Simulation summary

Na3BrI2 (#44) by PET-OMat-S (machine-learned potential) → formation energy per atom -1.43 eV per atom
InGaS3 (P61), -3% uniaxial strain along [0001] by WC → calculated VBM–CBM gap 2.09 eV; vs measured: unstrained InGaS3 (P61): band gap = 2.73 eV (imaging spectroscopic ellipsometry)
Mn5Hg (#65) by DFT (PBEsol) (remark: without LO-TO splitting) → highest Γ-point phonon frequency 317 cm^-1
Zr3Sb4 (I4/mmm) by PET-OMAD-S (machine-learned potential) → formation energy per atom -0.63 eV per atom
Ca2OsBiO6 (R-3), -2% biaxial strain in the (0001) plane by HSE12 → magnetic moment per atom 0.30 μB/atom
IrNi6Au (P4/mmm) by r2SCAN meta-GGA → magnetic moment per atom 0.69 μB/atom
In2CuSb (#38) by PET-OMat-S (machine-learned potential) → bulk elastic modulus 46 GPa
Cs2YScTe4 (#164) by DFT-LDA → harmonic average of the effective mass of holes over crystal directions 0.376 m_0
Pb2Te2Se (#63) by SG4 → electronic density of states near the Fermi level (within about 0.2 eV) 0.555 states/eV per atom
In2Al5P6As (R3m) by DFT (PBEsol) → calculated VBM–CBM gap 1.14 eV
Zr3MoSe2Te6 (#10) by r2SCAN+rVV10 → formation energy per atom -0.89 eV per atom
Tl2MgH4 (#139) by MACE-MPA-0 (machine-learned potential) → lowest optical phonon frequency at Γ (imaginary shown as negative) -118.8 cm^-1
V2ZnO (#63) by PBEsol+DMFT → largest local d moment surviving at long times in the paramagnet 0.396 μ_B, maximum short-time (τ = 0) d-shell moment 1.921 μ_B, quasiparticle mass renormalisation 1.514
Sc4SeO2 (#166) by DFT (PBEsol) → formation energy per atom -2.15 eV per atom
N-Nb2O5 (C2/m), -1% biaxial strain in the (001) plane by HISS → calculated minimum direct band gap 4.415 eV, harmonic average of the effective mass of holes over crystal directions 9.326 m_0, strain energy Es 4.003 meV atom⁻¹, mean biaxial stress (tension positive) -4.693 GPa; vs measured: unstrained Nb2O5 (orthorhombic, Pbam): band gap = 3.5 eV
CGeSi3 (#12) by MACE-MPA-0 (machine-learned potential) → formation energy per atom 0.29 eV per atom
Mg2ZnSnO4 (#12) by MACE-MPA-0 (machine-learned potential) → formation energy per atom -1.88 eV per atom
MnSnNi6 (#123) by DFT (PBEsol) → magnetic moment per atom 0.58 μB/atom
In3AlAs2Sb2 (P3m1) by MACE-MPA-0 (machine-learned potential) → cell volume per atom 31.1 Å^3/atom
Rb2K2ZnBi2 (R-3m) by DFT (PBEsol) → Voigt–Reuss–Hill shear modulus 5.54 GPa, E_VRH 14.37 GPa, stiffness matrix element C11 21.46 GPa, stiffness matrix element C12 7.36 GPa, stiffness matrix element C13 4.68 GPa
V3GaC (#63) by TM (remark: doubtful: the cell isn't fully relaxed) → electronic density of states near the Fermi level (within about 0.2 eV) 0.599 states/eV per atom
InGa2Al3As6 (P3m1) by DFT (PBEsol) → cell volume per atom 23.8 Å^3/atom
PdTa2O6 (#113) by r2SCAN meta-GGA → spectral reflectance at 589 nm 25.34 %, real refractive index (589 nm) 2.903, imaginary part of the refractive index at 589 nm 0.566, real refractive index (193 nm) 1.651, imaginary part of the refractive index at 193 nm 1.200
Sn2Zn5S7 (#160) by DFT (PBEsol) (remark: without LO-TO splitting) → highest Γ-point phonon frequency 345 cm^-1
BiMoN3 (Ama2) by HSE06 hybrid DFT → CBM effective mass 0.43 m_0
Li9NTe3 (Pm-3m) by HLE16 → imaginary part of the refractive index at 193 nm 2.172, directionally averaged long-wavelength refractive index 2.158, ne − no 0.000
Cs8AgAuBr6 (#71) by PET-OMAD-S (machine-learned potential) → formation energy per atom -1.39 eV per atom
YPd5Al4 (#123), under uniaxial strain of +1.5% in the [100] direction, other dimensions fixed by DFT (PBEsol) → calculated VBM–CBM gap 0.00 eV
TaCo4 (#87) by DFT (PBEsol) (remark: doubtful: it relaxed to a cell whose proportions differ from the given one's by over 8%) → cell volume per atom 11.5 Å^3/atom
YGaF6 (#225) by DFT-LDA → lowest optical phonon frequency at Γ (imaginary shown as negative) -32.29 cm^-1
Nb3Au (#129) by DFT (PBEsol) → cell volume per atom 17.4 Å^3/atom; vs measured: Nb3Au (Pm-3n): volume = 17.66 Å³/atom (diffraction)
Na2MgHgF6 (R3) by SevenNet-0 (machine-learned potential) → cell volume per atom 14.2 Å^3/atom